Computed values

With rev-vdW-DF2, we obtain for Sn<sub>8</sub>S<sub>3</sub>Se<sub>3</sub>Te<sub>2</sub> in #6 a mean electron effective mass of 0.20 electron masses.
Calculations on MoNbCo<sub>6</sub> in #187 with PET-OMat-S (machine-learned potential) yield a bulk modulus of 223 GPa.
Calculations on AgCuIn in P3m1 with MACE-MPA-0 (machine-learned potential) yield a lowest optical phonon at the zone centre (negative if imaginary) of 61.28 cm⁻¹.
With mBJ, we obtain for HfSiN<sub>2</sub>O in #8 a mean electron effective mass of 1.64 electron masses.
With Stillinger-Weber (force field), we obtain for Hg<sub>4</sub>ZnSeTe<sub>4</sub> in #82 an elastic constant C44 of 19.00 GPa, a Poisson's ratio (Hill average) of 0.343, a longitudinal speed of sound in a polycrystal of 2.953 km/s, a transverse speed of sound in a polycrystal of 1.444 km/s and an elastic Debye temperature of 153.0 K.
Calculations on VW2MoSi8 in P2/m with LDA yield a volume of 13.0 Å³ per atom.
Calculations on TiZrGeSi3 in C222 with PET-OMat-S (machine-learned potential) yield a volume of 16.0 Å³ per atom.
Calculations on NaCu<sub>2</sub> in #191 with PBE+D3(BJ) (remark: doubtful) yield a mean Fermi velocity of 9.798 10⁵ m/s.
With PET-OMat-S (machine-learned potential), we obtain for a 2D sheet of CrTe<sub>2</sub> (-1.6% uniaxial strain along a shortest lattice vector) an energy relative to the unstrained cell of 0.767 meV/atom and a uniaxial stress, positive in tension of -0.355 N/m.
Calculations on Hf<sub>2</sub>Ti<sub>5</sub>IrSi<sub>8</sub> in #6 with PET-OMat-S (machine-learned potential) yield a bulk modulus of 152 GPa.
With r2SCAN, we obtain for KLaH<sub>2</sub> in #164 a volume of 19.8 Å³ per atom.
Calculations on NbFe<sub>3</sub> in #225 with PBEsol yield a density of 8.717 g/cm³, a mean distance to the nearest neighbour of 2.526 Å, a lattice constant a of 5.833 Å and a mean distance from the Fe site to its 8 nearest neighbours of 2.526 Å.
Measurements on unstrained KTaO3 (Pm-3m) find a highest zone-centre phonon of 546 cm⁻¹ (single crystal, 300 K, hyper-Raman scattering). With PBEsol, we obtain for cubic perovskite KTaO<sub>3</sub> (-3% biaxial strain in the (001) plane) (remark: without LO-TO splitting) a highest zone-center phonon frequency of 648 cm⁻¹.
Calculations on a 2D sheet of MnI<sub>2</sub> (-2% uniaxial strain along a shortest lattice vector) with PBEsol (remark: doubtful) yield a mean electron effective mass of 0.86 electron masses.
Measurements on unstrained K2CdSe2O6 (R-3m) find a = 5.697, c = 18.949 Å (298 K, diffraction). Calculations on K<sub>2</sub>CdSe<sub>2</sub>O<sub>6</sub> in #166 (-0.5% biaxial strain in the (0001) plane) with PBE yield a lattice constant a of 5.768 Å, a lattice constant c of 19.46 Å, a density of 3.948 g/cm³, a mean distance to the nearest neighbour of 1.992 Å, a shortest distance from O to its first shell of neighbours of 1.727 Å and a longest distance from O to its first shell of neighbours of 1.727 Å.
Calculations on W<sub>2</sub>C in #60 with RPBE yield a density of states within about 0.4 eV of the Fermi level of 0.470 states/eV per atom.